First-principles data

AlB2-type YB2 (P6/mmm) / PET-OMAD-S (machine-learned potential) / bulk modulus 154 GPa
wurtzite InN, biaxial ε∥ = +2.4%, (0001) plane / PBEsol / bulk modulus 118 GPa [measured: unstrained InN (P63mc): bulk modulus 126 GPa (powder)]
tetragonal ordered K₂Se₀.₅S₀.₅ (P4/mmm, #123) / LDA / bulk modulus 22 GPa
tetragonal HfRhCoAl (P4mm, #99) / PBEsol / bulk modulus 190 GPa
SiGe3O8 (Immm) / PET-OMAD-S (machine-learned potential) / bulk modulus 236 GPa
rock-salt YSb / PBEsol / bulk modulus 65 GPa [measured: bulk modulus 58 GPa]
B2 LuAu (Pm3̄m, #221) / r2SCAN / bulk modulus 106 GPa
AlB2-type TiB2 (P6/mmm), at 7.5 GPa / PBEsol / bulk modulus 294 GPa [measured: TiB2 (P6/mmm) at ambient pressure: bulk modulus 244 GPa]
trigonal SiC (P3m1, #156) / PET-OMAD-S (machine-learned potential) / bulk modulus 213 GPa [measured: SiC (phase not stated): bulk modulus 226 GPa (ceramic, ultrasonic pulse-echo)]
BeAlNi2 (Fm-3m) / PBEsol / bulk modulus 180 GPa
cubic GaP, pressurized to 2 GPa / PBEsol / bulk modulus 93 GPa [measured: GaP (F-43m) at ambient pressure: bulk modulus 89.3 GPa]
LaNi2P2 (I4/mmm) / PBEsol / bulk modulus 139 GPa
YCu (Pm-3m) / PET-OMAD-S (machine-learned potential) / bulk modulus 72 GPa [measured: bulk modulus 70.1 GPa (single crystal, from measured single-crystal elastic constants)]
PbFBr (P4/nmm) / PBEsol / bulk modulus 48 GPa
trigonal GaBPSb (P3m1, #156) / PBEsol / bulk modulus 92 GPa
hexagonal PtSb (P6₃/mmc, #194), lattice parameters set to NiSb values / MACE-MPA-0 (machine-learned potential) / bulk modulus 296 GPa
monoclinic ordered Ta₀.₇₅Nb₀.₂₅P (C2, #5) / PBE / bulk modulus 202 GPa
tetragonal Sc₂AgRh (P4/mmm, #123) / PBEsol / bulk modulus 121 GPa
trigonal CsAu₃Te₂ (P3̄m1, #164) / PBEsol / bulk modulus 12 GPa
BaSrCd4As4 (C2/m) / PET-OMAD-S (machine-learned potential) / bulk modulus 49 GPa
HfTa3C4 (Pm-3m) / PET-OMAD-S (machine-learned potential) / bulk modulus 290 GPa
zinc-blende BeSe (F-43m) / PBEsol / bulk modulus 79 GPa [measured: bulk modulus 92 GPa (zincblende)]
tetragonal Co₂HfSi₂ (I4/mmm, #139) / PET-OMAD-S (machine-learned potential) / bulk modulus 189 GPa
cubic Lu₃InP (Pm3̄m, #221) / PBEsol / bulk modulus 72 GPa